r²SCAN predicts that InBeN in Cmce has a formation energy per atom of -0.5 eV atom⁻¹.
PBE gives SiNbO4 in R-3m a formation energy per atom of -2.0 eV atom⁻¹.
r²SCAN predicts that LaYAl2O6 in R32 (remark: doubtful: it includes the strain energy of another functional's geometry) has a formation energy per atom of -3.6 eV atom⁻¹.
r²SCAN predicts that Co2NiCu in Cm (remark: doubtful: it includes the strain energy of another functional's geometry) has a formation energy per atom of 0.1 eV atom⁻¹.
PBE predicts that ordered NiPdSi1.5Ge0.5 in Pm has a formation energy per atom of -0.4 eV atom⁻¹.
r2SCAN+D3(BJ) gives rock salt magnesium selenide in Fm-3m a formation energy per atom of -1.5 eV atom⁻¹. In the lab, it shows a formation enthalpy of -293 kJ/mol (powder, tabulated experimental enthalpy).
r²SCAN predicts that IrPt2NiSi4 in Pm (remark: doubtful: it includes the strain energy of another functional's geometry) has a formation energy per atom of -0.7 eV atom⁻¹.
PBE+U gives Sr2MgCr2O7 in P-421m a formation energy per atom of -2.7 eV atom⁻¹.